At the DFT (r2SCAN) level, InGa<sub>2</sub>AsTe<sub>3</sub> (space group Cm, no. 8) shows a mean atomic volume of 30.7 Å³ per atom.

According to r2SCAN+rVV10, Li<sub>2</sub>TeO<sub>3</sub> (space group P2<sub>1</sub>/c, no. 14) has a mean atomic volume of 12.3 Å³ per atom. As measured, Li2TeO3 (C2/m) has a volume of 27.53 Å³/atom (diffraction).

According to DFT (r2SCAN), SrCd<sub>5</sub>Zn<sub>2</sub> (space group Immm, no. 71) has a mean atomic volume of 22.7 Å³ per atom.

At the r2SCAN+rVV10 level, CsRbPdP<sub>2</sub> (space group Cmcm, no. 63) shows a mean atomic volume of 30.1 Å³ per atom.